1. Na3Mn2BiO6 (C2), +2.25% isotropic strain within the (001) plane: EV93 maximum atom-resolved spin moment 3.599 μB
2. Ca2CoI6 (P-31m), at a pressure of 1 GPa: r²SCAN+rVV10 maximum atom-resolved spin moment 2.533 μB
3. CoO (F-43m), ferromagnetic alignment: DFT (r2SCAN) maximum atom-resolved spin moment 2.445 μB; vs experiment: CoO (NaCl type, Fm-3m): ordered moment 3.8 μB (for Co, extrapolated to 0 K)
4. CrAg3S4 (P-43m): hybrid DFT (HSE06) maximum atom-resolved spin moment 2.191 μB
5. Mo2InGaO8 (Imm2), applied [001]–[010] shear of +4.5%: hybrid DFT (HSE06) maximum atom-resolved spin moment 1.059 μB
6. Fe2As2N3Br3 (P1): rVV10 maximum atom-resolved spin moment 2.697 μB
7. CuCrO2 (P63/mmc), spins up-up-down-down: PBEsol+SOC maximum atom-resolved spin moment 2.812 μB, magnitude of the largest atomic orbital magnetic moment 0.030 μB, E − E(FM start) -1.382 meV per Cr atom; vs experiment: CuCrO2 (R-3m): ordered moment 2.8 μB (for Cr, give or take 0.2, the largest moment of an elliptical helix, at 5 K, by neutron diffraction, on a single crystal)
8. TiAlO3 (R3m): Hartree-Fock maximum atom-resolved spin moment 0.930 μB, median optical transition energy 22.06 eV
9. NaCrS2 (P-3m1): DFT-PBEsol maximum atom-resolved spin moment 2.877 μB, magnetocrystalline anisotropy energy (positive for an easy axis) -0.002 meV per atom, K_MCA (> 0 for an easy axis) -0.015 MJ/m³, M_orb for the most magnetic atomic species -0.020 μB; vs experiment: NaCrS2 (O3-type layered, rhombohedral, R-3m): ordered moment 3 μB (for Cr, quoted experimental value)
10. CoAl2SO8 (Cmmm), +1.6% isotropic strain within the (001) plane: HSE12s maximum atom-resolved spin moment 1.167 μB
11. MnSn2O2Cl2 (C2/m), up-up-down spin configuration: MS1 maximum atom-resolved spin moment 4.507 μB, ΔE vs. the calculation with initially parallel spins -9.577 meV per Mn atom
12. MnGeO3 ilmenite: DFT (r2SCAN) maximum atom-resolved spin moment 4.507 μB; vs experiment: ordered moment 4.6 μB (for Mn, 4.2 K, time-of-flight neutron powder diffraction)
13. Na3NpO4 (Fmmm): HSE06+SOC maximum atom-resolved spin moment 1.818 μB, magnitude of the largest atomic orbital magnetic moment 2.675 μB
14. C8H5NiS5 (P21): DFT-PBEsol maximum atom-resolved spin moment 0.370 μB
15. Sr4CuO5 (I4/m): DFT (r2SCAN) maximum atom-resolved spin moment 0.598 μB
16. Li14Mn2O9 (P-3), +1% isotropic strain within the (0001) plane: r²SCAN+rVV10 maximum atom-resolved spin moment 3.972 μB, E_strained − E_unstrained 0.848 meV per atom, average in-plane stress (tensile positive) 1.457 GPa
17. ZrCrSb (Pnma), +1.6% axial strain along [010] at fixed cross-section: hybrid DFT (HSE06) maximum atom-resolved spin moment 3.689 μB
18. AgNiI4 (C2): DFT (LDA) maximum atom-resolved spin moment 1.072 μB
19. Cs2ReF6 (P-3m1): AM05 maximum atom-resolved spin moment 2.300 μB
20. CaCuCl4 (I4/mcm): AM05 (remark: doubtful: the smearing may have much effect on the result) maximum atom-resolved spin moment 0.001 μB
21. H4NiNBr3 (P63): DFT-PBEsol maximum atom-resolved spin moment 1.341 μB
22. RbCuInF6 (P-31c): DFT (r2SCAN) maximum atom-resolved spin moment 0.781 μB
23. MnCoAl4O8 (F-43m): DFT (LDA) (remark: not the ground state) maximum atom-resolved spin moment 3.821 μB
24. CsScMnI6 (P312), +1.5% isotropic strain within the (0001) plane: B1WC maximum atom-resolved spin moment 4.466 μB
25. L10 PtMn: PBEsol+SOC maximum atom-resolved spin moment 3.419 μB, magnitude of the largest atomic orbital magnetic moment 0.041 μB; vs experiment: ordered moment 4.3 μB (powder, for Mn, 295 K, neutron diffraction)
26. Cs2RbCoO6 (Fm-3m): r²SCAN+SOC maximum atom-resolved spin moment 1.592 μB, magnitude of the largest atomic orbital magnetic moment 0.011 μB
27. Cs3RbRhO4 (Cm), applied [010]–[100] shear of +5.4%: DFT (LDA) maximum atom-resolved spin moment 1.480 μB
28. Ag2CuF4 (Cmce), +1% biaxial strain in the (001) plane: PBEsol+U+D3(BJ) maximum atom-resolved spin moment 0.726 μB
29. RaSrCaFeS6 (F-43m), AFM stacking of FM (001) layers: hybrid DFT (HSE06) maximum atom-resolved spin moment 3.001 μB
30. Hf2TiVO8 (Pmmm): hybrid DFT (HSE06) maximum atom-resolved spin moment 0.984 μB
31. BaInVF6 (P3m1), ferromagnetic alignment: DFT (r2SCAN) maximum atom-resolved spin moment 1.523 μB
32. CrGaSe3 (P21/m), AFM stacking of FM (010) layers: r²SCAN+rVV10 maximum atom-resolved spin moment 3.116 μB, E − E(FM start) 5.19 meV per Cr atom